compound & symmetry & method & result & expt. \\
\hline
Ti$_{2}$Ir$_{3}$In$_{2}$ & R$\bar{3}$m & PBEsol with spin–orbit coupling & resistivity at 300 K (a) 26 μΩ cm; resistivity at 300 K (c) 20 μΩ cm & - \\
Sc$_{2}$PtAuGe$_{2}$ & P3m1 & PBEsol with spin–orbit coupling & resistivity at 300 K (a) 24 μΩ cm; resistivity at 300 K (c) 41 μΩ cm & - \\
MnRh$_{4}$In$_{3}$ & P4/mmm & DFT (PBEsol) & resistivity at 300 K (a) 6.6 μΩ cm; resistivity at 300 K (c) 7.3 μΩ cm & - \\
BaMg$_{4}$In$_{8}$ & I4/mmm & DFT (r2SCAN) & resistivity at 300 K (a) 19 μΩ cm; resistivity at 300 K (c) 19 μΩ cm & - \\
NbPdSi & Pnma & DFT (r2SCAN) & resistivity at 300 K (a) 78 μΩ cm; resistivity at 300 K (b) 83 μΩ cm; resistivity at 300 K (c) 70 μΩ cm & - \\
MnCo4Ge6 & I-42m & DFT (PBEsol) & resistivity at 300 K (a) 48 μΩ cm; resistivity at 300 K (c) 72 μΩ cm & - \\
SrPdIn & Pnma & DFT (r2SCAN) & resistivity at 300 K (a) 32 μΩ cm; resistivity at 300 K (b) 16 μΩ cm; resistivity at 300 K (c) 40 μΩ cm & - \\
NbPd$_{4}$ & I4/m & DFT (r2SCAN) & resistivity at 300 K (a) 25 μΩ cm; resistivity at 300 K (c) 25 μΩ cm & - \\
1T-Nb$_{2}$CS$_{2}$ & - & DFT (r2SCAN) & resistivity at 300 K (a) 62 μΩ cm; resistivity at 300 K (c) 1300 μΩ cm & - \\
Nb$_{3}$N$_{2}$ & R$\bar{3}$c & DFT (r2SCAN) & resistivity at 300 K (a) 49 μΩ cm; resistivity at 300 K (c) 43 μΩ cm & - \\
CaPtSi$_{3}$ & I4mm & PBEsol with spin–orbit coupling & resistivity at 300 K (a) 22 μΩ cm; resistivity at 300 K (c) 27 μΩ cm & - \\
Zr5Ge3 & P63/mcm & DFT (r2SCAN) & resistivity at 300 K (a) 60 μΩ cm; resistivity at 300 K (c) 28 μΩ cm & resistivity 166 μΩ cm \\
LaPtAgAl$_{2}$ & P4/nmm & DFT (r2SCAN) & resistivity at 300 K (a) 28 μΩ cm; resistivity at 300 K (c) 79 μΩ cm & - \\
NbW$_{6}$Mo & P4/mmm & DFT (r2SCAN) & resistivity at 300 K (a) 5.8 μΩ cm; resistivity at 300 K (c) 6.0 μΩ cm & - \\
CaRh$_{2}$B$_{2}$ & Fddd & DFT (r2SCAN) & resistivity at 300 K (a) 33 μΩ cm; resistivity at 300 K (b) 32 μΩ cm; resistivity at 300 K (c) 65 μΩ cm & - \\
L10 FePt & - & DFT (PBEsol) & resistivity at 300 K (a) 3.7 μΩ cm; resistivity at 300 K (c) 4.5 μΩ cm & - \\
Hf3Rh2In3 & P-62m & PBEsol with spin–orbit coupling & resistivity at 300 K (a) 57 μΩ cm; resistivity at 300 K (c) 16 μΩ cm & - \\
hcp Hf & - & PBEsol with spin–orbit coupling & resistivity at 300 K (a) 35 μΩ cm; resistivity at 300 K (c) 32 μΩ cm & resistivity 32 μΩ cm (hexagonal, single crystal, in the basal plane, 273 K), resistivity 32.7 μΩ cm (hexagonal, single crystal, along c, 273 K) \\
Sc$_{2}$InS & R$\bar{3}$m & DFT (r2SCAN) & resistivity at 300 K (a) 26 μΩ cm; resistivity at 300 K (c) 39 μΩ cm & - \\
BaNi2Ge & Pmmn & DFT (r2SCAN) & resistivity at 300 K (a) 16 μΩ cm; resistivity at 300 K (b) 12 μΩ cm; resistivity at 300 K (c) 190 μΩ cm & - \\
LaRu$_{3}$B$_{2}$ & P6/mmm & DFT (r2SCAN) & resistivity at 300 K (a) 44 μΩ cm; resistivity at 300 K (c) 27 μΩ cm & - \\
SrMg$_{2}$Au & Cmcm & DFT (r2SCAN) & resistivity at 300 K (a) 14 μΩ cm; resistivity at 300 K (b) 24 μΩ cm; resistivity at 300 K (c) 18 μΩ cm & - \\
D022 HfAl$_{3}$ & - & DFT (r2SCAN) & resistivity at 300 K (a) 9.2 μΩ cm; resistivity at 300 K (c) 10 μΩ cm & - \\
Fe2AlB2 & Cmmm & DFT (PBEsol) & resistivity at 300 K (a) 28 μΩ cm; resistivity at 300 K (b) 47 μΩ cm; resistivity at 300 K (c) 26 μΩ cm & resistivity 230 μΩ cm (polycrystal, 295 K) \\